{"compound": "BeSnSb2", "space_group": "I-42d", "method": "PBEsol", "mean atomic volume [Å³/atom]": 27.7}
{"compound": "cubic cesium hexabromostannate(IV)", "method": "PBEsol", "birefringence (ne − no)": 0.000}
{"compound": "chalcopyrite copper indium disulfide", "space_group": "I-42d", "method": "r2SCAN+D4", "theoretical widest DOS gap near the Fermi level EF [eV]": 0.396, "theoretical energy of the lowest unoccupied state relative to the highest occupied state [eV]": 0.396, "measured": "band gap = 1.55 eV (chalcopyrite, single crystal, optical absorption)"}
{"compound": "Hf3ZrRh2", "space_group": "P4/mmm", "method": "r2SCAN", "near-Fermi-level density of states (DOS, window half-width ≈ 0.2 eV) [states/eV per atom]": 0.726}
{"compound": "AgCo7Cu2", "space_group": "Amm2", "method": "EAM (force field)", "GH [GPa]": 50.08, "Young's modulus E in the Hill approximation [GPa]": 135.6, "maximum zone-centre phonon frequency ω_max of the modelled cell [1/cm]": 296.0, "mixing energy relative to Co7Ag3 and Co7Cu3 in the Amm2 structure [meV per atom]": 4.936, "ν_VRH": 0.354, "speed of sound (longitudinal, polycrystalline) [km s⁻¹]": 4.963}
{"compound": "wurtzite-derived N3PZn2", "system": "Pb_Zn, site fraction 1/12", "method": "HSE06", "unit cell dimension a [Å]": 9.485, "b lattice parameter [Å]": 5.550, "unit cell dimension c [Å]": 4.964, "average bond length at the dopant site (4 nearest neighbors) [Å]": 2.388, "change in cell volume per atom [%]": 3.904}
{"compound": "α-cristobalite GeO2", "space_group": "P41212", "system": "(100) surface, 7.5 Å film", "method": "HSE06", "average nearest-neighbour interatomic distance [Å]": 1.736, "slab thickness between the outermost nuclei [Å]": 4.860, "shortest nearest-neighbor distance [Å]": 1.729}
{"compound": "SrAgO2", "space_group": "C2/m", "system": "(110) surface, 20.0 Å film", "method": "LDA", "E_vac − EF [eV]": 5.68}
{"compound": "ScGeO", "space_group": "P4/nmm", "system": "(100) surface, 9.2 Å film", "method": "vdW-DF-C09", "remark": "doubtful: it includes the strain energy of another functional's geometry", "surface energy [J m⁻²]": 1.28}
{"compound": "Ag2FeLa5", "space_group": "Pbam", "system": "(010) face, 12.2 Å thick film", "method": "HSE06", "remark": "doubtful: it includes the strain energy of another functional's geometry", "surface energy [J m⁻²]": 0.60}
{"compound": "Cu5ScSn2", "space_group": "P4/mmm", "system": "Y_Sc, site fraction 1/4", "method": "vdW-DF2", "remark": "doubtful: it includes the strain energy of another functional's geometry", "energy of substitution [eV]": -0.14}
{"compound": "CoGe4HfPd5", "space_group": "Amm2", "method": "rMS-RPBEl", "near-Fermi-level density of states (DOS, window half-width ≈ 0.4 eV) [states/eV per atom]": 0.443}
{"compound": "Mn2Zr2CGe2", "space_group": "I4/mmm", "method": "MACE-MPA-0 (machine-learned potential)", "remark": "without LO-TO splitting", "highest Γ-point phonon frequency [1/cm]": 449}
{"compound": "Al5P4Sb", "space_group": "I-4", "system": "(100) surface, 8.8 Å film", "method": "PBEsol", "theoretical band-gap energy [eV]": 0.27}
{"compound": "CdHgMg2S3Se", "space_group": "Amm2", "method": "PBEsol", "hole conductivity effective mass (directional harmonic mean) [m0]": 0.382, "maximum zone-centre phonon frequency ω_max of the modelled cell [1/cm]": 340.0, "mixing energy relative to CdHg3S3Se and CdMg3S3Se in the Amm2 structure [meV per atom]": 8.493}
{"compound": "LiBaGaP2", "space_group": "C2/m", "system": "(100) surface, 10.8 Å film", "method": "r2SCAN+D3(BJ)-ATM", "remark": "doubtful: it includes the strain energy of another functional's geometry", "surface energy [J m⁻²]": 1.07}
{"compound": "HfNi2Si2", "space_group": "P4/nmm", "system": "Zr_Hf, site fraction 1/8", "method": "r2SCAN+SOC", "near-Fermi-level density of states (DOS, window half-width ≈ 0.4 eV) [states/eV per atom]": 0.426}
{"compound": "AuSbSn2", "space_group": "R-3m", "system": "(10-10) face, 4.8 Å thick film", "method": "HSE06", "E_vac − EF [eV]": 4.16}
{"compound": "magnesium monoxide", "space_group": "P63mc", "system": "(11-20) face, 6.5 Å thick film", "method": "HSE06", "average nearest-neighbour interatomic distance [Å]": 1.910, "slab thickness between the outermost nuclei [Å]": 4.814, "shortest nearest-neighbor distance [Å]": 1.877}
{"compound": "MgCd3Se4", "space_group": "P-43m", "method": "HSE06", "GH [GPa]": 16.76, "Young's modulus E in the Hill approximation [GPa]": 45.26, "stiffness matrix element C11 [GPa]": 63.36, "stiffness matrix element C12 [GPa]": 43.95, "stiffness matrix element C44 [GPa]": 24.17, "ν_VRH": 0.350}
{"compound": "LaSb", "space_group": "P4/mmm", "system": "(110) surface, 14.6 Å film", "method": "LDA", "remark": "doubtful: it includes the strain energy of another functional's geometry", "surface energy [J m⁻²]": 0.84}
{"compound": "Bi3Pd2Sr2", "space_group": "C2/m", "method": "HSE06", "remark": "doubtful: it includes the strain energy of another functional's geometry", "heat of formation [eV/atom]": -0.71}
{"compound": "Bi3In3S8", "space_group": "R-3m", "method": "PET-OMAD-S (machine-learned potential)", "remark": "doubtful: it relaxed to a cell whose proportions differ from the given one's by over 8%", "stiffness matrix element C44 [GPa]": 20.24, "maximum zone-centre phonon frequency ω_max of the modelled cell [1/cm]": 278.1, "ν_VRH": 0.328, "speed of sound (longitudinal, polycrystalline) [km s⁻¹]": 3.315, "transverse wave speed cT in a polycrystalline solid [km s⁻¹]": 1.679, "θD^el [K]": 190.6}
{"compound": "NiRh5S8", "space_group": "I-4m2", "system": "Ni_S^× (next to 1 Ni and 3 Rh), 28 atoms per supercell", "method": "PBEsol", "remark": "doubtful: the cell isn't fully relaxed", "near-Fermi-level density of states (DOS, window half-width ≈ 0.4 eV) [states/eV per atom]": 0.714}
{"compound": "ordered W0.5Mo0.5Si", "space_group": "P4mm", "method": "r2SCAN", "near-Fermi-level density of states (DOS, window half-width ≈ 0.4 eV) [states/eV per atom]": 0.307}
{"compound": "Co2Fe", "space_group": "P21/m", "method": "PBEsol", "unit cell dimension a [Å]": 2.434, "b lattice parameter [Å]": 3.915, "unit cell dimension c [Å]": 6.449, "density [g cm⁻³]": 9.560, "average nearest-neighbour interatomic distance [Å]": 2.408, "mean Fe–neighbor distance (12 nearest neighbors) [Å]": 2.424}
{"compound": "Pb4S2SeSn4Te5", "space_group": "P2/m", "method": "r2SCAN", "mean atomic volume [Å³/atom]": 30.8}
{"compound": "beta-molybdenum diboride", "space_group": "R-3m", "method": "BEEF-vdW", "near-Fermi-level density of states (DOS, window half-width ≈ 0.4 eV) [states/eV per atom]": 0.304}
{"compound": "AlN6Sc4Y", "space_group": "C2/m", "system": "(100) face, 9.5 Å thick film", "method": "r2SCAN", "IP [eV]": 3.30}
{"compound": "BiO2SbSr2Te3", "space_group": "Cm", "method": "MACE-MPA-0+D3(BJ) (machine-learned potential)", "transverse wave speed cT in a polycrystalline solid [km s⁻¹]": 1.822, "θD^el [K]": 201.6}
{"compound": "orthorhombic copper metagermanate", "system": "2D form, 2-layer-thick film", "method": "rMS-RPBEl", "remark": "not the ground state", "net spin moment [μ_B/atom]": 0.20}
{"compound": "Ti2RuZn", "space_group": "P4/mmm", "system": "neutral Zn vacancy, 32-atom cell, from the pure elements", "method": "WC", "remark": "doubtful: it includes the strain energy of another functional's geometry", "formation energy [eV]": 2.09}